First-principles data

1. Pd3Au2Al4 in C2/m: DFT-r2SCAN average volume per atom 15.0 Å3/atom
2. CsNpCl6 in R-3m: r2SCAN+rVV10 average volume per atom 33.6 Å3/atom
3. ordered CaPt2Ge0.5Si1.5 in P-4m2: DFT-r2SCAN average volume per atom 17.7 Å3/atom
4. Ni12GaAs3 in P4/mmm: DFT-r2SCAN average volume per atom 11.1 Å3/atom
5. NbPdB in Cmcm: DFT-r2SCAN average volume per atom 12.5 Å3/atom
6. LiTl2InF6 in Fm-3m: DFT-r2SCAN average volume per atom 14.8 Å3/atom
7. NdPuSbI2 in P3m1: r2SCAN+rVV10 average volume per atom 36.9 Å3/atom
8. Zr8Si in I4/mmm: DFT-r2SCAN average volume per atom 21.8 Å3/atom
9. C6H10BaNiO11 in Cc: r2SCAN+U+rVV10 average volume per atom 10.1 Å3/atom [measured: volume 10.39 Å³/atom (294 K, diffraction)]
10. DyNiGe in Pnma: DFT-r2SCAN average volume per atom 17.5 Å3/atom
11. La2YAg5 in I4/mmm: DFT-r2SCAN average volume per atom 24.2 Å3/atom
12. C12H10N2NiO4 in C2/c: r2SCAN+rVV10 average volume per atom 10.9 Å3/atom